Task: estimate the r²SCAN result for Ag2MoBr6 (space group R-3).
Answer: N(E) within ~0.2 eV of EF 0.549 states/eV per atom, spin polarization around the Fermi energy 96.87 % and largest on-site spin moment 1.956 μB

Task: estimate the r²SCAN result for AlAuLu (space group P31m).
Answer: lattice constant a 7.131 Å and length of lattice vector c 4.045 Å

Measurements on undoped TiS2 (1T, P-3m1) find a band gap of 0.17 eV.
Q: What does HLE17 give for Hf substituting for Ti in 1T-titanium(IV) sulfide (space group P-3m1) (1 out of 9)?
A: The computed widest gap in the density of states around EF is 0.337 eV and the computed HOMO-LUMO gap is 0.337 eV.

As measured, SrSnO3 (Pnma) has a volume of 13.07 Å³/atom (diffraction).
Task: estimate the SevenNet-l3i5 (machine-learned potential) result for strontium stannate (space group Imma).
Answer: atomic volume 13.8 Å3/atom